ordered PbS0.5Se0.5 (space group R-3m, no. 166) by GGA-PBE → volume per atom 28.4 Å³ per atom
Ru2CoPtSi8 (space group R-3m, no. 166) by SevenNet-0 (machine-learned potential) → volume per atom 14.7 Å³ per atom
Zr5TaC4 (space group P3m1, no. 156), at 1.5 GPa by r²SCAN → volume per atom 15.3 Å³ per atom
PbMgSSe (space group P4/mmm, no. 123) by r²SCAN → volume per atom 24.4 Å³ per atom
CdPbZr2S6 (space group Pmm2, no. 25) by PET-MAD-S 1.6 (machine-learned potential) → volume per atom 26.5 Å³ per atom
LuRh2As2 (space group P4/nmm, no. 129) by MACE-MPA-0 (machine-learned potential) (remark: doubtful: it relaxed to a cell whose proportions differ from the given one's by over 8%) → volume per atom 17.8 Å³ per atom
CoNi2Si6 (space group Immm, no. 71), ε_biax = +1.5% in the (001) plane by PET-OMat-S (machine-learned potential) → volume per atom 13.2 Å³ per atom
SiGe (space group P63mc), -4.5% biaxial strain in the (0001) plane by GGA-PBE → volume per atom 20.3 Å³ per atom
NbTi3Si2Ge2 (space group Pmm2) by r²SCAN → volume per atom 15.7 Å³ per atom
L12 TiPt3 (space group Pm-3m, no. 221) by r²SCAN → volume per atom 15.1 Å³ per atom; vs observed: volume = 14.80 Å³/atom (diffraction)
Li2CoGeO4 (space group P2/m, no. 10) by WC → volume per atom 8.9 Å³ per atom
SnGe2S3 (space group Cm, no. 8) by GGA-PBE → volume per atom 23.6 Å³ per atom
RuMo2Si6 (space group P-3m1, no. 164) by r²SCAN → volume per atom 15.3 Å³ per atom
GaAlAsSb (space group P3m1, no. 156) by LDA → volume per atom 25.2 Å³ per atom
ordered Zr0.5Ti0.5N (space group P4/mmm, no. 123), uniaxial strain ε = -0.5% along [001] by GGA-PBEsol → volume per atom 10.6 Å³ per atom
BaSrZrTiO6 (space group P4/n, no. 85) by rigid-ion Morse (force field) (remark: doubtful) → volume per atom 13.4 Å³ per atom